Calculated properties

Calculations on NaMoSO (space group R3m) (+2% biaxial strain in the (0001) plane, other dimensions held) with DFT-PBEsol yield an electronic density of states near the Fermi level (within about 0.2 eV) of 0.423 states/eV per atom, a mean Fermi velocity ⟨vF⟩ of 4.418 10⁵ m/s, an E(ε) − E(0) of 8.332 meV/atom and an average in-plane stress (tensile positive) of 4.819 GPa.
Calculations on Ge2S3Se (space group P3m1) (P = 1 GPa) with PBE+D3(BJ) yield an electronic density of states near the Fermi level (within about 0.2 eV) of 0.148 states/eV per atom.
With LAK, we obtain for Ir2Pt2AlAs (space group P4mm) an electronic density of states near the Fermi level (within about 0.2 eV) of 0.596 states/eV per atom.
Calculations on Pt4GeSi (space group C2/m) with DFT-PBEsol yield an electronic density of states near the Fermi level (within about 0.2 eV) of 0.250 states/eV per atom.
Calculations on VWCN (space group R3m) with PW91 yield an electronic density of states near the Fermi level (within about 0.2 eV) of 0.450 states/eV per atom and a mean Fermi velocity ⟨vF⟩ of 4.453 10⁵ m/s.
With DFT-PBE, we obtain for Ti2SiGe (space group Pmmm) (-3% isotropic strain within the (001) plane) an electronic density of states near the Fermi level (within about 0.2 eV) of 0.605 states/eV per atom, a mean Fermi velocity ⟨vF⟩ of 3.457 10⁵ m/s, an E(ε) − E(0) of 22.64 meV/atom and an average in-plane stress (tensile positive) of -8.118 GPa.
Calculations on Ir2PtNiSi4 (space group Pm) (uniaxial ε_[001] = +4.5%, ε⊥ = 0) with DFT-PBE yield an electronic density of states near the Fermi level (within about 0.2 eV) of 0.259 states/eV per atom, an E(ε) − E(0) of 23.88 meV/atom and a σ_uniaxial (tensile > 0) of 11.46 GPa.
In the lab, Ir (fcc, Fm-3m) at ambient pressure shows a melting point of 2454 °C. Calculations on fcc Ir (P = 10 GPa) with DFT-r2SCAN yield an electronic density of states near the Fermi level (within about 0.2 eV) of 0.866 states/eV per atom, a mean Fermi velocity ⟨vF⟩ of 8.261 10⁵ m/s and a melting point of 2812 K.
Calculations on ZnIn2O4 (space group I4/mmm) (on the lattice of ZnLa2O4) with DFT-r2SCAN yield an electronic density of states near the Fermi level (within about 0.2 eV) of 0.101 states/eV per atom.
With TPSS, we obtain for ThSbTe (space group P4/nmm) an electronic density of states near the Fermi level (within about 0.2 eV) of 0.479 states/eV per atom.
Calculations on PbSiGe2 (space group R3m) (-3% uniaxial strain along [1-100]) with PW91 yield an electronic density of states near the Fermi level (within about 0.2 eV) of 0.165 states/eV per atom, a mean Fermi velocity ⟨vF⟩ of 6.550 10⁵ m/s, an E(ε) − E(0) of 5.368 meV/atom and a σ_uniaxial (tensile > 0) of -2.031 GPa.
With DFT-PBEsol, we obtain for CrSi2 (space group Fm-3m) an electronic density of states near the Fermi level (within about 0.2 eV) of 0.731 states/eV per atom, a mean Fermi velocity ⟨vF⟩ of 4.484 10⁵ m/s, a spin polarization around the Fermi energy of -9.07 % and a highest spin moment of any atom of 2.299 μ_B.
With DFT-PBE, we obtain for Cu2Co2AsSb (space group P4mm) (ε_[110] = -0.75%, uniaxial) an electronic density of states near the Fermi level (within about 0.2 eV) of 0.768 states/eV per atom, a spin polarization around the Fermi energy of 16.09 %, a highest spin moment of any atom of 0.204 μ_B, an E(ε) − E(0) of 0.404 meV/atom and a σ_uniaxial (tensile > 0) of -0.945 GPa.
Calculations on simple cubic Bi (P = 1 GPa) with DFT-PBE yield an electronic density of states near the Fermi level (within about 0.2 eV) of 0.565 states/eV per atom and a mean Fermi velocity ⟨vF⟩ of 16.67 10⁵ m/s.
With PW91, we obtain for Ag3Zn (space group Pm-3m) (remark: doubtful) an electronic density of states near the Fermi level (within about 0.2 eV) of 0.278 states/eV per atom and a mean Fermi velocity ⟨vF⟩ of 11.70 10⁵ m/s.
Calculations on Ba2SnPbO6 (space group P4/mmm) with DFT-r2SCAN (remark: doubtful) yield an electronic density of states near the Fermi level (within about 0.2 eV) of 0.021 states/eV per atom.
With DFT-PBE, we obtain for RuFe2Ni (space group P4/mmm) (in the unit cell of RuFe2Pt) (remark: doubtful: it relaxed to a cell whose proportions differ from the given one's by over 8%) an electronic density of states near the Fermi level (within about 0.2 eV) of 1.526 states/eV per atom, a mean Fermi velocity ⟨vF⟩ of 1.854 10⁵ m/s, a spin polarization around the Fermi energy of -38.15 % and a highest spin moment of any atom of 3.024 μ_B.
Measurements on unstrained La2Co3 (Cmce) find an ordered moment of 0.35 μB (powder, for Co, neutron diffraction). Calculations on La2Co3 (space group Cmce) (ε_[100] = +3%, uniaxial) with DFT-r2SCAN yield an electronic density of states near the Fermi level (within about 0.2 eV) of 0.826 states/eV per atom, a spin polarization around the Fermi energy of -17.02 % and a highest spin moment of any atom of 1.665 μ_B.
In experiments on unstrained MnB2 (P6/mmm), the ordered moment is 2.6 μB (for Mn, 77 K). With DFT (LDA), we obtain for MnB2 (space group P6/mmm) (+6.75% shear strain between [11-20] and [0001]) (remark: not the ground state) an electronic density of states near the Fermi level (within about 0.2 eV) of 0.342 states/eV per atom, a mean Fermi velocity ⟨vF⟩ of 4.577 10⁵ m/s, a spin polarization around the Fermi energy of 0.49 % and a highest spin moment of any atom of 1.681 μ_B.
Calculations on GaSbSeTe2 (space group Imm2) (uniaxial ε_[001] = +1.5%, ε⊥ = 0) with DFT-PBEsol (remark: doubtful) yield an electronic density of states near the Fermi level (within about 0.2 eV) of 0.357 states/eV per atom.
With DFT-r2SCAN, we obtain for Ge6O (space group P-31m) (at 5 GPa) (remark: doubtful: the k-mesh, or the interpolation on it, may be too coarse) an electronic density of states near the Fermi level (within about 0.2 eV) of 0.440 states/eV per atom.
Calculations on LuIn3 (space group Pm-3m) (-3.6% isotropic strain within the (001) plane) with DFT-PBEsol yield an electronic density of states near the Fermi level (within about 0.2 eV) of 0.441 states/eV per atom, an E(ε) − E(0) of 26.02 meV/atom and an average in-plane stress (tensile positive) of -4.947 GPa.
With DFT-r2SCAN, we obtain for CoPd2Ni3 (space group Amm2) an electronic density of states near the Fermi level (within about 0.2 eV) of 1.009 states/eV per atom, a spin polarization around the Fermi energy of -69.36 % and a highest spin moment of any atom of 2.171 μ_B.
Calculations on ScMoGa2 (space group Pmm2) (+2% isotropic strain within the (001) plane) with DFT-PBE yield an electronic density of states near the Fermi level (within about 0.2 eV) of 0.722 states/eV per atom, a mean Fermi velocity ⟨vF⟩ of 3.034 10⁵ m/s, an E(ε) − E(0) of 7.965 meV/atom and an average in-plane stress (tensile positive) of 3.781 GPa.